We ran PET-MAD-S 1.6 (machine-learned potential) on YLuF₂Cl₄ (space group No. 5) and found that its average volume per atom is 20.1 Å^3/atom.
We ran r2SCAN meta-GGA on CdGa₂S₃Se (space group No. 1) and found that its average volume per atom is 23.7 Å^3/atom.
In the lab, Cd2GeO4 (Pnma) shows a volume of 13.54 Å³/atom (diffraction). We ran MACE-MPA-0 (machine-learned potential) on Cd₂GeO₄ (space group No. 121) and found that its average volume per atom is 17.0 Å^3/atom.
When In₃GaAs₃Sb (space group No. 6) (-1.5% uniaxial deformation along [001]) is calculated with PET-OMat-S (machine-learned potential), the average volume per atom is 29.6 Å^3/atom.